Computed values

Q: What does DFT-PBEsol give for rhombohedral sodium azide (under uniaxial strain of +3% in the [112̄0] direction) (remark: doubtful: the cells may differ in a second way, such as a distortion that only some of them made, so their differences needn't come from the stated change)?
A: The electron effective mass is 1.05 m0.

Q: What does DFT (LDA) give for ordered Mg₀.₅Zn₀.₅O (R3m)?
A: The electron effective mass is 0.26 m0.

Task: estimate the DFT (LDA) result for YScN₂ (P4̄m2).
Answer: electron effective mass 0.72 m0

Q: What does DFT-PBE give for zinc-blende AlP (F-43m) (+1% uniaxial strain along [001])?
A: The electron effective mass is 0.33 m0.

Q: What does r2SCAN+D3(BJ) give for Al₃PAs₂ (I4̄m2) (remark: doubtful)?
A: The electron effective mass is 0.32 m0.

Task: estimate the DFT-PBEsol result for ceria (ceric oxide) (Fm3̄m) (under uniaxial strain of -1% in the [111] direction) (remark: doubtful).
Answer: electron effective mass 3.16 m0

Task: estimate the DFT-PBEsol result for YScIn2N4 (R-3m) (remark: doubtful).
Answer: electron effective mass 0.20 m0

Task: estimate the DFT-PBE result for zinc-blende CdTe (F-43m) (-0.5% biaxial strain in the (001) plane).
Answer: electron effective mass 0.06 m0
Experimentally, unstrained CdTe (zincblende, F-43m) has an electron mass of 0.1 m_e.

Q: What does DFT (LDA) give for orthorhombic ferrous disulfide (15 GPa) (remark: doubtful)?
A: The electron effective mass is 1.41 m0.

Task: estimate the DFT-PBE result for HAlO2 (Pmn21) (+3% biaxial strain in the (001) plane, other dimensions held).
Answer: electron effective mass 0.37 m0

Task: estimate the LDA (VWN) result for O3-type sodium cobalt oxide.
Answer: electron effective mass 1.06 m0

Q: What does DFT-PBE give for antifluorite disodium telluride (4 GPa)?
A: The electron effective mass is 0.22 m0.

Task: estimate the GLLB-SC result for stishovite (silicon(IV) oxide).
Answer: electron effective mass 0.45 m0
In the lab, SiO2 (amorphous) shows an electron mass of 0.5 m_e (film, tunnelling effective mass, thermally grown thin oxide, Fowler-Nordheim tunnelling).

Q: What does DFT (LDA) give for BN (F-43m) (+2% biaxial strain in the (111) plane)?
A: The electron effective mass is 0.39 m0.

Q: What does DFT-r2SCAN give for rubidium azide (RbN₃) (P4/mmm)?
A: The electron effective mass is 0.64 m0.

Q: What does DFT-PBEsol give for MgGeO₂ (R3̄m)?
A: The electron effective mass is 0.51 m0.

Task: estimate the DFT-PBEsol result for zinc telluride (ZnTe) (1 GPa).
Answer: electron effective mass 0.09 m0
In experiments on ZnTe (F-43m) at ambient pressure, the electron mass is 0.13 m_e.

Q: What does DFT-PBE give for BAlP2 (P3m1)?
A: The electron effective mass is 0.28 m0.

Task: estimate the revPBE result for indium monophosphide (InP) (under uniaxial strain of -1.5% in the [001] direction).
Answer: electron effective mass 0.03 m0
Experimentally, unstrained InP (F-43m) has an electron mass of 0.08 m_e (300 K).

Q: What does DFT-r2SCAN give for anatase (titanium(IV) oxide) ((001)-plane biaxial strain: -1%)?
A: The electron effective mass is 0.63 m0.
When unstrained TiO2 (anatase, I41/amd) is measured, the electron mass is 1 m_e (single crystal).

Q: What does DFT-PBEsol give for marcasite-type OsP2 (Pnnm)?
A: The electron effective mass is 0.74 m0.

Q: What does vdW-DF-cx give for cristobalite-type boron arsenate (5 GPa)?
A: The electron effective mass is 0.78 m0.

Task: estimate the DFT-PBEsol result for dilithium cyanamide (Li₂CN₂) (I4/mmm) ((001) biaxial strain, ε∥ = +3%, ε⊥ = 0).
Answer: electron effective mass 0.77 m0

Task: estimate the DFT-r2SCAN result for In₃BN₄ (R3̄m).
Answer: electron effective mass 0.12 m0